Simulation summary

DFT (PBEsol) run on CaVNO2 in I4/mcm finished: average volume per atom = 10.5 Å³ per atom
DFT (r2SCAN) run on ordered Sn0.2Ge0.8Se0.2Te0.8 in I4/mmm finished: average volume per atom = 26.8 Å³ per atom
DFT (r2SCAN) run on Sr3PbO4 in Pm-3m finished: average volume per atom = 17.3 Å³ per atom
rev-vdW-DF2 run on BiN2F5 in Immm, +3% (100) biaxial strain finished: average volume per atom = 18.9 Å³ per atom
CHGNet 0.3.0 (machine-learned potential) run on ordered Hg0.75Mg0.25Te in R3m finished: average volume per atom = 36.2 Å³ per atom
DFT-LDA run on CS2 in Pbcn finished: average volume per atom = 22.5 Å³ per atom
vdW-DF2 run on MoAu4 in I4/m finished: average volume per atom = 19.5 Å³ per atom
CHGNet 0.3.0 (machine-learned potential) run on BaTa4C6 in P4/mmm, +1% uniaxial strain parallel to [110] finished: average volume per atom = 15.2 Å³ per atom
SevenNet-l3i5 (machine-learned potential) run on Li3LuAs2 in P-3m1 finished: average volume per atom = 17.1 Å³ per atom
PET-MAD-S 1.6 (machine-learned potential) run on PbGeSi in P-3m1, -2.4% biaxial strain in the (0001) plane finished: average volume per atom = 25.7 Å³ per atom
hybrid DFT (HSE06) run on Na5AuAs2 in R-3m finished: average volume per atom = 23.5 Å³ per atom
SCAN run on TaPt7 in C2/m finished: average volume per atom = 15.0 Å³ per atom
r²SCAN+SOC run on HfRhP in Pnma finished: average volume per atom = 14.9 Å³ per atom
DFT (r2SCAN) run on CuAg3Zn2Si2S8 in P1, -1% uniaxial strain parallel to [010] finished: average volume per atom = 19.9 Å³ per atom
rev-vdW-DF2 run on HfO3 in Cmcm, +1% (010) biaxial strain finished: average volume per atom = 11.9 Å³ per atom
HISS run on Cr5B3 in I4/mcm finished: average volume per atom = 8.7 Å³ per atom; vs observed: volume 9.18 Å³/atom (diffraction)
DFT (PBEsol) run on Ti3VC2P2 in P-6m2, P-6m2 ordering, 15% unlike pairs finished: average volume per atom = 11.8 Å³ per atom
PET-OMAD-S (machine-learned potential) run on YAl2N3 in Amm2 finished: average volume per atom = 12.4 Å³ per atom
DFT (PBEsol) run on LiTiPO in Pmma finished: average volume per atom = 14.3 Å³ per atom
EAM (force field) run on Ag5Au2 in I4/mmm, +2% (100) biaxial strain finished: average volume per atom = 17.4 Å³ per atom
r²SCAN+rVV10 run on Ti12CO3N2 in Cmm2, under 2.5 GPa pressure finished: average volume per atom = 12.1 Å³ per atom
PBEsol+U run on Sr2NiTeO6 in Immm, parallel spins finished: average volume per atom = 12.2 Å³ per atom; vs observed: Sr2NiTeO6 (C2/m): volume 12.34 Å³/atom (diffraction)
DFT (PBEsol) run on MgTiCl6 in P-3 finished: average volume per atom = 23.9 Å³ per atom
DFT (PBEsol) run on CaBi2SiO6 in R3 finished: average volume per atom = 12.6 Å³ per atom